DFT results

Measurements on Pt2Si (I4/mmm) find a volume of 15.49 Å³/atom (diffraction). When alpha-Pt₂Si is calculated with DFT (r2SCAN), the volume is 15 Å³/atom. When tetragonal Sn₂GePb in P4̄m2 is calculated with DFT (PBEsol), the volume is 33 Å³/atom. We ran PET-OMat-S (machine-learned potential) on rhombohedral Nb₃Mo₃Al₂ in R32 (under biaxial strain of -1% in the (0001) plane) and found that its volume is 16 Å³/atom. When orthorhombic Ga₂AlP₃ in C222 (under biaxial strain of +1.5% in the (010) plane) is calculated with GFN1-xTB (tight binding), the volume is 22 Å³/atom. When tetragonal HfVO₄ in I4̄m2 is calculated with DFT (PBE), the volume is 13 Å³/atom. In experiments on AlCu (C2/m), the volume is 14.03 Å³/atom (diffraction). We ran SevenNet-0 (machine-learned potential) on cubic AlCu in Pm3̄m and found that its volume is 13 Å³/atom. We ran rev-vdW-DF2 on PbSi5C5Sn in P3m1 (-0.8% biaxial strain in the (0001) plane) and found that its volume is 13 Å³/atom. When hexagonal W₃Ru₃AlSi₂ in P6̄2m (under 4 GPa pressure) is calculated with PET-OMat-S (machine-learned potential), the volume is 14 Å³/atom. We ran DFT (PBEsol) on orthorhombic HfNb₂WN₄ in Pmm2 (under biaxial strain of +1.5% in the (001) plane) and found that its volume is 11 Å³/atom. We ran PET-OMat-S (machine-learned potential) on tetragonal K₂PdF₄ in I4/mmm (under biaxial strain of -3% in the (001) plane) and found that its volume is 17 Å³/atom. When tetragonal TaSiC₂ in P4̄m2 is calculated with MACE-MPA-0 (machine-learned potential), the volume is 12 Å³/atom. When B27 TiSi (under biaxial strain of +1% in the (100) plane) is calculated with DFT (LDA), the volume is 14 Å³/atom. We ran DFT (LDA) on rhombohedral InScZnO₄ in R3m (under 4 GPa pressure) and found that its volume is 12 Å³/atom. We ran r2SCAN+rVV10 on tetragonal P₂Pd in I4/mmm and found that its volume is 15 Å³/atom. Experiment gives In2Si2O7 (C2/m) a volume of 11.89 Å³/atom (300 K, diffraction). We ran PET-MAD-S 1.6 (machine-learned potential) on monoclinic In₂Si₂O₇ in C2/m and found that its volume is 12 Å³/atom. We ran DFT (PBE) on hexagonal V₄CP₂ in P6̄2m (uniaxially strained by -4.5% along [112̄0]) and found that its volume is 12 Å³/atom. As measured, PtSi (Pnma) has a volume of 14.95 Å³/atom (diffraction). We ran PET-MAD-S 1.6 (machine-learned potential) on cubic PtSi in P2₁3 and found that its volume is 15 Å³/atom. When Y5Si3C in P63/mcm is calculated with DFT (PBE), the volume is 22 Å³/atom. Measurements on Re3B (Cmcm) find a volume of 12.21 Å³/atom (diffraction). We ran WC on Re3B in Cmcm and found that its volume is 12 Å³/atom. When Sc3Y2N5 in C2/m is calculated with DFT (PBEsol), the volume is 12 Å³/atom. We ran MACE-MPA-0 (machine-learned potential) on monoclinic SnGe₆C in Pm and found that its volume is 21 Å³/atom. When monoclinic TeSe₅ in C2 (under biaxial strain of +0.5% in the (010) plane) is calculated with DFT (PBEsol), the volume is 25 Å³/atom. In experiments on NiFe (P4/mmm), the volume is 11.49 Å³/atom (diffraction). We ran DFT (LDA) on orthorhombic NiFe in Pmm2 and found that its volume is 10 Å³/atom. When hexagonal Zn₂In₂O₅ in P6₃/mmc (under biaxial strain of +2% in the (0001) plane) is calculated with DFT (PBEsol), the volume is 13 Å³/atom.